DFT results

When fcc Ir (Fm-3m) is calculated with CHGNet 0.3.0 (machine-learned potential), the volume is 14.6 Å³ per atom. In the lab, it shows a volume of 14.15 Å³/atom (diffraction).
When orthorhombic TiGe2O6 (C222) is calculated with GGA-PBEsol, the formation energy is -2.12 eV per atom.
When cubic HfPtSi (F-43m) (under uniaxial strain of +2% in the [001] direction) is calculated with GGA-PBEsol, the theoretical smallest direct gap is 2.043 eV.
We ran AM05 on Cu4S2SeTe (P3m1) (remark: doubtful: it includes the strain energy of another functional's geometry) and found that its formation energy is -0.08 eV per atom.
When an atomically thin sheet of SnSSe is calculated with r2SCAN meta-GGA, the theoretical band gap is 0.43 eV.
We ran rev-vdW-DF2 on PdSeS (P21/c) (+2% uniaxial strain along [001]) and found that its uniaxial stress, positive in tension is 0.931 GPa.
We ran GGA-PBEsol on InGaAl4N6 (Cm) and found that its mean electron effective mass is 0.24 electron masses.
When Ba2PbSnO6 (Fm-3m) is calculated with GGA-PBEsol, the longitudinal speed of sound in a polycrystal is 5.520 km/s, the transverse speed of sound in a polycrystal is 3.193 km/s and the elastic Debye temperature is 429.3 K.
When rhombohedral TiNaTeSe (R3m) (at p = 8 GPa) is calculated with GGA-PBEsol, the lattice constant a is 3.595 Å, the density is 5.774 g/cm³, the mean distance to the nearest neighbour is 2.628 Å and the mean distance from the Ti site to its 6 nearest neighbours is 2.620 Å.
When L21 MnNi2Sn (under uniaxial strain of -1% in the [110] direction) is calculated with GGA-PBEsol, the density of states within about 0.2 eV of the Fermi level is 0.656 states/eV per atom, the mean Fermi velocity is 4.342 10⁵ m/s, the spin polarisation near the Fermi level is -27.72 %, the largest spin moment on one atom is 3.459 μB, the energy relative to the unstrained cell is 0.277 meV/atom and the uniaxial stress, positive in tension is -0.757 GPa.
We ran MACE-MPA-0 (machine-learned potential) on cubic Mn3Ni (Pm-3m) and found that its shear modulus (Hill average) is 105.1 GPa, its Young's modulus (Hill average) is 242.0 GPa, its elastic constant C11 is 201.2 GPa, its elastic constant C12 is 73.07 GPa, its elastic constant C44 is 146.4 GPa and its Poisson's ratio (Hill average) is 0.151.
When monoclinic Al3In2N3Sb2 (Cm) is calculated with GGA-PBEsol, the density is 5.370 g/cm³, the mean distance to the nearest neighbour is 2.104 Å, the lattice constant a is 12.50 Å, the lattice constant b is 3.501 Å, the lattice constant c is 9.458 Å and the β of the conventional cell is 117.0 °.
We ran SevenNet-0 (machine-learned potential) on rhombohedral TiSiC2 (R3m) and found that its shear modulus (Hill average) is 68.47 GPa, its Young's modulus (Hill average) is 183.5 GPa, its elastic constant C11 is 315.4 GPa, its elastic constant C12 is 144.8 GPa, its elastic constant C13 is 129.7 GPa and its elastic constant C33 is 282.1 GPa.
We ran SevenNet-0 (machine-learned potential) on Au2ScGaO4 (P-3m1) and found that its elastic constant C44 is 17.54 GPa, its Poisson's ratio (Hill average) is 0.382, its longitudinal speed of sound in a polycrystal is 4.678 km/s, its transverse speed of sound in a polycrystal is 2.045 km/s and its elastic Debye temperature is 289.4 K.
We ran PBE+U on RbMnV2O7 (P2/c) and found that its volume is 13.5 Å³ per atom.
We ran DFT-LDA on an atomically thin sheet of Ga4Te2SeS and found that its ionization potential is 5.61 eV.
We ran GGA-PBE on tetragonal PbSiC2 (P-4m2) and found that its formation energy is 0.74 eV per atom.
When rhombohedral Cd2SeTe (R3m) is calculated with PET-MAD-S 1.6+D3(BJ) (machine-learned potential) (remark: without LO-TO splitting), the highest zone-center phonon frequency is 173 cm⁻¹.
When TiSiO4 (C2) is calculated with RPBE (remark: doubtful), the hole mass (harmonic mean over directions) is 1.711 m_e.
When hexagonal TaNbCo6 (P-6m2) is calculated with PET-OMat-S (machine-learned potential), the volume is 12.0 Å³ per atom.
We ran GGA-PBEsol on rock-salt TiN (Fm-3m) (+1% uniaxial strain along [001]) (remark: without LO-TO splitting) and found that its highest zone-center phonon frequency is 537 cm⁻¹.
When cubic Mo6SiAs (Pm-3) is calculated with GGA-PBE, the volume is 15.0 Å³ per atom.
When monoclinic Cs2Sn2Cl3Br3 (Cm) is calculated with r2SCAN meta-GGA, the theoretical smallest direct gap is 0.930 eV. As measured, CsSnCl1.5Br1.5 (alloy, Pm-3m) has a band gap of 2.26 eV (diffuse reflectance).
We ran MEAM (force field) on α-cobalt (P6_3/mmc) (remark: without LO-TO splitting) and found that its highest zone-center phonon frequency is 269 cm⁻¹.
When orthorhombic HfTiN2 (Pmmn) is calculated with PET-OMAD-S (machine-learned potential), the volume is 10.4 Å³ per atom.
When hexagonal cobalt monophosphide (P6_3/mmc) is calculated with DFT-LDA, the formation energy is -0.68 eV per atom. In experiments on CoP (Pnma), the formation enthalpy is -35 kcal/mol, or -0.759 eV/atom (298 K).
We ran MACE-MPA-0 (machine-learned potential) on trigonal ScIn3O6 (P-3m1) and found that its elastic constant C44 is 61.10 GPa, its Poisson's ratio (Hill average) is 0.347, its longitudinal speed of sound in a polycrystal is 6.021 km/s, its transverse speed of sound in a polycrystal is 2.911 km/s and its elastic Debye temperature is 407.2 K.
We ran AM05 on wurtzite aluminum antimonide (P6_3mc) (+0.5% isotropic strain within the (11-20) plane) and found that its mean electron effective mass is 0.15 electron masses. Experiment gives unstrained AlSb (F-43m) an electron mass of 0.3 m_e (optical).
We ran SevenNet-l3i5+D3(BJ) (machine-learned potential) on tetragonal BaCaTi2O6 (P4/mmm) and found that its volume is 12.2 Å³ per atom.
When orthorhombic Eu2AgSi3 (Fddd) is calculated with PBE+U, the formation energy is -0.49 eV per atom.
When GaAl11 (Amm2) is calculated with PET-MAD-S 1.6 (machine-learned potential), the volume is 16.0 Å³ per atom.
When orthorhombic vanadium pentasulfide (Cmmm) (at p = 0.5 GPa) is calculated with GGA-PBE (remark: doubtful), the density of states within about 0.2 eV of the Fermi level is 0.515 states/eV per atom and the spin polarisation near the Fermi level is 15.52 %.